Computed values

formula & space group & case & functional & remark & result & experiment \\
\hline
Hf2SnSiO8 & No. 35 & Si_{Hf}^× center (site 1 of 2), supercell of 24 atoms & r2SCAN & - & mean outward relaxation of the nearest neighbours around the defect -0.190 Å; maximum change in position of a host atom 0.258 Å & - \\
cesium potassium silver oxide (CsKAg2O2) & No. 71 & - & LDA & - & atomic volume 23 Å^3/atom & - \\
BiSb3SeTe5 (010) surface & No. 8 & 4.3 Å thick & PET-OMAD-S (machine-learned potential) & - & surface energy 0.2 J/m^2 & - \\
aluminum indium gallium phosphide (AlIn2GaP4) & No. 111 & - & LDA & - & enthalpy of formation -0.4 eV per atom & - \\
TaSbV2O10 & P4 & neutral V vacancy, 28-atom cell & PBEsol & - & mean outward relaxation of the nearest neighbours around the defect -0.264 Å; maximum change in position of a host atom 0.663 Å & - \\
hafnium zirconium niobium nitride (HfZrNbN3) & No. 156 & - & PBE & - & atomic volume 12 Å^3/atom & - \\
SnSi2Ge3 & No. 156 & Ga_{Sn} center, 1/4 substitution & LDA & - & average DOS within approximately ±0.4 eV of the Fermi level 0.113 states/eV per atom & - \\
NbS2 & P-3m1 & sheet, 4 layers & PBE+D2 & - & calculated energy gap 0.0 eV & bulk NbS2 (phase not stated): band gap = 0 eV (a metal, no gap) \\
yttrium nickel phosphide (YNi2P2) & No. 139 & (100)-oriented surface, 5.7 Å thick & PBEsol & - & surface energy 1.8 J/m^2 & - \\
intermetallic RuCoNiAl & No. 216 & - & r2SCAN & - & magnetization M 0.7 μB/atom & - \\
BPS4 & I222 & - & PBE & - & calculated largest spacing between adjacent energy levels near the Fermi level 1.682 eV; calculated E_gap (HOMO-LUMO) 1.682 eV & BPS4 (alloy, Ibam): band gap = 3.3 eV (UV-vis-NIR spectroscopy) \\
layered LiMoO2 & R-3m & (11-20) surface, 6.9 Å film & revPBE & - & workfunction 3.4 eV & - \\
WMoS2Se2 & Pm & N substituting for S (site 3 of 4), 12.5% N & PBE & - & calculated E_gap (HOMO-LUMO) 0.000 eV & - \\
GaAl4N5 & C2/m & - & SevenNet-0 (machine-learned potential) & - & atomic volume 9 Å^3/atom & - \\
Ti2NbCN2 (001) surface & No. 71 & 9.1 Å thick & PBE & - & workfunction 3.1 eV & - \\
LiAg2Cd & Fm-3m & (110) surface, 9.1 Å film & PBEsol+D3(BJ) & doubtful & average DOS within approximately ±0.2 eV of the Fermi level 0.417 states/eV per atom & - \\